Computed values

compound, symmetry, case, experiment, method, remark, result
WMoO6, P4/mmm, -, -, DFT-PBEsol, -, formation energy from the elements -2.04 eV/atom
lithium bismuth oxide LiBiO3, R-3, -, -, DFT-PBE, without LO-TO splitting, highest Γ-point phonon frequency 518 cm-1
VSe2, -, sheet, -, r2SCAN+rVV10, -, average DOS within approximately ±0.2 eV of the Fermi level 0.475 states/eV per atom; spin polarization near the Fermi level 84.02 %; maximum atom-resolved spin moment 1.338 μB
cadmium platinum hydride CdPtH6, R-3m, -, -, PET-MAD-S 1.6+D3(BJ) (machine-learned potential), -, formation energy from the elements 0.08 eV/atom
calcium aluminum tantalum oxide Ca2AlTaO6, I4/m, under 16 GPa pressure, -, DFT (LDA), -, electron effective mass 1.26 m₀
gold bromide AuBr, -, nanosheet, -, DFT-PBEsol, -, frequency of the lowest Γ-point optical mode (negative values denote imaginary frequencies) 34.30 cm-1
CaHfPd10 intermetallic, P6/mmm, -, -, PET-OMat-S (machine-learned potential), -, frequency of the lowest Γ-point optical mode (negative values denote imaginary frequencies) -62.93 cm-1
ordered CdTe0.75Se0.25, P-43m, -, -, DFT (r2SCAN), -, frequency of the lowest Γ-point optical mode (negative values denote imaginary frequencies) 36.16 cm-1
Al7As2Sb5, R3m, -, -, DFT (LDA), -, electron effective mass 0.12 m₀
cesium silver aluminum hydride Cs2AgAlH6, Fm-3m, -, -, revTPSS, -, calculated energy gap 0.33 eV
CrB-type CuZr, -, -, -, MS2, -, average DOS within approximately ±0.2 eV of the Fermi level 0.904 states/eV per atom; average band velocity magnitude at EF 2.490 10⁵ m/s
strontium calcium lead oxide SrCaPb2O6, P4/mmm, -, -, DFT-PBEsol, -, formation energy from the elements -1.62 eV/atom
periclase (MgO), -, -, -, PBE+D3(BJ), -, directional harmonic mean hole mass ⟨1/mh*⟩⁻¹ 0.870 m₀
Mn6ZnGeC2, P4/mmm, -, -, revPBE, doubtful: it includes the strain energy of another functional's geometry, formation energy from the elements 0.02 eV/atom
MnVO3F, Cmcm, -, -, PBE+U, -, unit cell dimension a 6.410 Å; length of lattice vector b 7.331 Å; unit-cell edge length c 5.849 Å
wurtzite AlN, P63mc, +2.4% shear strain between [0001] and [1-100], unstrained AlN (P63mc): band gap = 6.28 eV, hybrid DFT (HSE06), -, calculated energy gap 5.37 eV
MoS2, -, sheet, -, HSE06@PBE, -, electron affinity χ 3.89 eV
strontium titanium manganese oxide Sr2TiMnO6, P4/mmm, in the Ca2TiMnO6 lattice, -, WC, -, net magnetic moment μ 0.30 μ_B/atom
NbTiN2, P4/mmm, +2% biaxial strain in the (100) plane, -, WC, -, average DOS within approximately ±0.2 eV of the Fermi level 0.457 states/eV per atom; average band velocity magnitude at EF 7.802 10⁵ m/s
potassium tungsten sulfide K3W4S12, Im-3m, under 8 GPa pressure, -, DFT-PBEsol, -, average DOS within approximately ±0.4 eV of the Fermi level 0.399 states/eV per atom
theta-Al2O3, C2/m, under 2.5 GPa pressure, Al2O3 (R-3c) at ambient pressure: band gap = 9.0 eV, optB88-vdW, -, calculated Eg^dir 5.112 eV
berlinite AlPO4, P3_121, -, AlPO4 (phase not stated): optical gap = 8.1 eV, HSE06@PBE, -, calculated energy gap 7.37 eV
strontium calcium vanadium oxide SrCaVO4, I4mm, -, -, DFT (LDA), -, unit cell dimension a 3.699 Å; unit-cell edge length c 12.10 Å; density 4.869 g/cc; average nearest-neighbor distance ⟨dNN⟩ 2.015 Å
D023 ZrAl3, I4/mmm, at 4 GPa, ZrAl3 (I4/mmm) at ambient pressure: volume = 17.34 Å³/atom (diffraction), DFT (r2SCAN), -, V/N 16.6 Å³ per atom
ordered Mg0.75Zn0.25O, Cmmm, "[010] axis strained by -2.4%, remaining dimensions unchanged", -, rigid-ion Morse (force field), -, frequency of the lowest Γ-point optical mode (negative values denote imaginary frequencies) 170.3 cm-1
TiReS4, P-3m1, -, -, PBE+D3(BJ), -, density 5.652 g/cc; average nearest-neighbor distance ⟨dNN⟩ 2.401 Å; unit cell dimension a 3.261 Å; unit-cell edge length c 23.11 Å; mean bond length between the Ti site and its 6 nearest neighbours 2.414 Å
ScZnAlC2, P-4m2, at 12 GPa, -, MACE-MPA-0 (machine-learned potential), -, V/N 12.5 Å³ per atom
cesium palladium nickel fluoride CsPdNiF5, Imma, -, -, PBE+U, -, maximum atom-resolved spin moment 1.830 μB
In2TeSe, Cm, Cm order with 41% unlike pairs, -, MACE-MPA-0+D3(BJ) (machine-learned potential), -, V/N 32.6 Å³ per atom
magnesium lead fluoride MgPbF4, Pmn2_1, -, -, rev-vdW-DF2, doubtful, directional harmonic mean hole mass ⟨1/mh*⟩⁻¹ 2.916 m₀
WMoN2, P3m1, -1% biaxial strain in the (10-10) plane, -, DFT-PBE, -, average DOS within approximately ±0.2 eV of the Fermi level 0.678 states/eV per atom; average band velocity magnitude at EF 3.438 10⁵ m/s; E_strained − E_unstrained 3.520 meV per atom; ⟨σ∥⟩ (tension positive) -4.151 GPa
magnesium zinc oxide Mg5ZnO6, P2/m, [001]–[100] shear strain: +1.5%, -, DFT-PBE, without LO-TO splitting, highest Γ-point phonon frequency 614 cm-1